DFT results

anatase titanium dioxide was studied in PET-OMAD-S (machine-learned potential), where its volume equals 11.3 Å³/atom. In the lab, it shows a volume of 12.01 Å³/atom (diffraction).
O$_{8}$Ti$_{3}$W (C2/m) (+1.5% biaxial strain parallel to (010)) was studied in GGA-PBE, where its volume equals 11.2 Å³/atom.
famatinite Cu3SbS4 (I-42m) (-1.5% biaxial strain in the (100) plane) was studied in PET-OMat-S (machine-learned potential), where its volume equals 19.6 Å³/atom. Experimentally, unstrained Cu3SbS4 (I-42m) has a volume of 19.49 Å³/atom (diffraction).
Within DFT-LDA, CoFe$_{3}$ (Cmmm) is found to have a volume of 10.4 Å³/atom.
Within GGA-PBEsol, InGaAsSb (Pmm2) is found to have a volume of 28.4 Å³/atom.
CaC2-I (I4/mmm) was studied in PET-OMAD-S (machine-learned potential), where its volume equals 15.4 Å³/atom. Measurements on CaC2 (P-1) find a volume of 16.32 Å³/atom (diffraction).
ordered Sn$_{0.125}$Si$_{0.875}$ (Cm) was studied in GFN1-xTB (tight binding), where its volume equals 23.0 Å³/atom.
Within GGA-PBE, α-titanium is found to have a volume of 17.4 Å³/atom. In experiments on Ti (P63/mmc), the volume is 17.66 Å³/atom (diffraction).
Within GGA-PBE, Pt5InSi (P4/mmm) is found to have a volume of 16.3 Å³/atom.
Zn8S7Te (P3m1) was studied in GGA-PBEsol, where its volume equals 20.2 Å³/atom.
Within PET-OMAD-S (machine-learned potential), 3R-CuO$_{2}$Rh (+3.6% biaxial strain parallel to (0001)) is found to have a volume of 12.0 Å³/atom. Experiment gives unstrained CuO2Rh (R-3m) a volume of 11.71 Å³/atom (diffraction).
Within PBE+U, CoIr$_{3}$O$_{12}$Rb$_{6}$ (R$\bar{3}$) is found to have a volume of 17.9 Å³/atom.